{"compound": "hafnium tin oxide (HfSnO4)", "space_group": "I41/a", "method": "GGA-PBEsol", "V/N [A^3/atom]": 11.2}
{"compound": "cesium cerium fluoride (Cs3CeF6)", "space_group": "Fm-3m", "expt.": "volume 24.48 Å³/atom (diffraction)", "method": "r²SCAN", "V/N [A^3/atom]": 26.3}
{"compound": "33R-silicon carbide", "system": "-1.6% strain applied along the [0001] axis", "expt.": "unstrained SiC (P3m1): volume 10.34 Å³/atom (diffraction)", "method": "GGA-PBEsol", "V/N [A^3/atom]": 10.2}
{"compound": "scandium titanium oxide (Sc2Ti2O7)", "space_group": "C2/m", "system": "+1.5% strain applied along the [100] axis", "method": "GGA-PBEsol", "V/N [A^3/atom]": 13.0}
{"compound": "Al6P5As", "space_group": "P-4m2", "system": "at 3 GPa", "method": "GFN1-xTB (tight binding)", "V/N [A^3/atom]": 20.6}
{"compound": "SnGe3O8", "space_group": "Cmmm", "method": "GGA-PBE", "V/N [A^3/atom]": 10.8}
{"compound": "H2GeMoO6", "space_group": "R-3", "method": "r²SCAN", "V/N [A^3/atom]": 8.0}
{"compound": "bismuth sulfide (BiS3)", "space_group": "R3m", "method": "GGA-PBEsol", "V/N [A^3/atom]": 24.5}
{"compound": "intermetallic Ti2WRu3", "space_group": "Cmmm", "method": "GGA-PBE", "V/N [A^3/atom]": 14.8}
{"compound": "Ti2ZrCN2", "space_group": "P3m1", "system": "-1% strain applied along the [1-100] axis", "method": "GGA-PBEsol", "V/N [A^3/atom]": 10.3}
{"compound": "Sn2SSe", "space_group": "P21/m", "method": "PET-MAD-S 1.6 (machine-learned potential)", "remark": "doubtful: it relaxed to a cell whose proportions differ from the given one's by over 8%", "V/N [A^3/atom]": 26.7}
{"compound": "sodium bismuthate(V)", "space_group": "R-3c", "expt.": "NaBiO3 (R-3): volume 14.31 Å³/atom (diffraction)", "method": "SevenNet-0 (machine-learned potential)", "V/N [A^3/atom]": 14.0}